HfZrC2 (space group R-3m) (-1% biaxial strain in the (0001) plane) was studied in PET-OMAD-S (machine-learned potential), where its V/N equals 12 Å³/atom.
Experimentally, ZnTe (F-43m) has a bulk modulus of 51 GPa. Within LDA, zincblende ZnTe is found to have a B0 of 56 GPa.
WMo3Te8 (space group Imm2) (under biaxial strain of -1% in the (010) plane) was studied in rev-vdW-DF2, where its longest Te–neighbour distance in the first coordination sphere equals 2.730 Å and its strain perpendicular to the (010) plane equals 0.511 %.
Within PBE, Ga7P6As (space group R3m) (+2.25% shear strain between [0001] and [1-100]) (remark: doubtful) is found to have an electron effective mass of 0.09 m0.
Measurements on FeTe (P4/nmm) find an ordered moment of 2 μB (for Fe, approximate, slightly off-stoichiometric). FeTe (space group F-43m) was studied in HSE06 (remark: not the ground state), where its maximum atom-resolved spin moment equals 3.251 μB.
Within PBEsol, Al4PSbAs2 (space group I-4) (under biaxial strain of +2.4% in the (001) plane) is found to have a V/N of 24 Å³/atom.
Within PBE, RuPdSi4 (space group P4/mmm) is found to have an electronic DOS in a window of about ±0.2 eV centered on the Fermi energy of 0.363 states/eV per atom.
Fe2NiSi (space group F-43m) was studied in PBE, where its electronic DOS in a window of about ±0.2 eV centered on the Fermi energy equals 0.883 states/eV per atom, its ⟨vF⟩ equals 2.981 10⁵ m/s, its near-EF spin polarization equals -46.71 % and its maximum atom-resolved spin moment equals 2.564 μB.
LaAuGa3 (space group I-4m2) was studied in PET-MAD-S 1.6 (machine-learned potential) (remark: without LO-TO splitting), where its highest-frequency Γ mode without LO–TO splitting equals 221 cm^-1.
YFe3Ga4O12 (space group C2) was studied in PBE+U, where its maximum atom-resolved spin moment equals 4.330 μB.
A 2D slab of Pb2SSe was studied in r2SCAN (remark: doubtful), where its electron affinity (EA) equals 2.8 eV.
CdZn4S4Se (space group R3m) was studied in PBE, where its hole eff. mass (directional harmonic avg.) equals 0.344 m0.
Ba2ZrTiO6 (space group Fm-3m) was studied in PBEsol, where its V/N equals 14 Å³/atom.
Within PBE0@PBE, W2S3Se (space group Cm) (under an applied pressure of 1 GPa) is found to have a calculated band gap of 1.9 eV.
CaZrIr6Si4 (space group P6/mmm) (under an applied pressure of 3 GPa) was studied in PBE, where its lattice constant a equals 5.471 Å, its cell length c equals 7.391 Å, its volumetric mass density equals 12.11 g/cm³, its average nearest-neighbor distance equals 2.540 Å, its d_min(Si–first shell) equals 2.407 Å and its longest Si–neighbour distance in the first coordination sphere equals 2.454 Å.
TiLi3 (space group Pm-3m) was studied in WC, where its V/N equals 18 Å³/atom.